Within r2SCAN+D3(BJ), thallium(I) oxide (R-3m) (+1.5% strain along [11-20], no Poisson relaxation) is found to have a calculated band gap of 0.82 eV.

Within DFT (PBEsol), MnFe5Ni2 (P4_2/mmc) is found to have a magnetic moment per atom of 1.81 μB per atom.

Nb2Co7 (C2/m) (+0.8% (100) biaxial strain) was studied in MACE-MPA-0 (machine-learned potential), where its V/N equals 12.3 Å³ per atom.

YCo2B2 (I4/mmm) was studied in PET-OMat-S (machine-learned potential), where its V/N equals 11.9 Å³ per atom. Measurements on it find a volume of 11.84 Å³/atom (diffraction).